Simulation summary

DFT-PBEsol run on SrPt₂B (#153), N_B, substituted fraction x = 1/9 finished: density of states within about 0.4 eV of the Fermi level = 0.324 states/eV per atom
DFT-HSE06 run on kesterite Cu2ZnSnSe4 (I-4) finished: theoretical widest gap near the Fermi level = 0.876 eV, theoretical gap between filled and empty levels = 0.876 eV [lab value: band gap 0.95 eV (tetragonal (kesterite or stannite), 300 K, spectroscopic ellipsometry)]
DFT-PBEsol run on GaSn2As (I-42d) finished: transverse speed of sound in a polycrystal = 2.159 km/s, elastic Debye temperature = 233.4 K
PET-OMat-S+D3(BJ) (machine-learned potential) run on TiPdPb (F-43m), neutral Ti-on-Pd antisite, 24-atom cell, from the pure elements finished: defect formation energy = 2.91 eV
DFT-HSE06 run on MgAl₂O₄ spinel, Ni_Mg, substituted fraction x = 1/8 finished: theoretical gap between filled and empty levels = 4.544 eV, net spin moment of the cell = 2 μB, largest spin moment on one atom = 1.765 μB
rVV10 run on HfZrS₂Se₂ (#6) finished: theoretical band gap = 0.62 eV
AM05 run on CrB-type MnB, Ti_Mn, substituted fraction x = 1/12 finished: density of states within about 0.4 eV of the Fermi level = 0.660 states/eV per atom, spin polarisation near the Fermi level = 23.85 %, net spin moment of the cell = 17.05 μB, largest spin moment on one atom = 1.654 μB
DFT-PBEsol run on HfCrAl6 (P4/mmm) finished: density of states within about 0.4 eV of the Fermi level = 0.423 states/eV per atom, spin polarisation near the Fermi level = 4.84 %, largest spin moment on one atom = 1.916 μB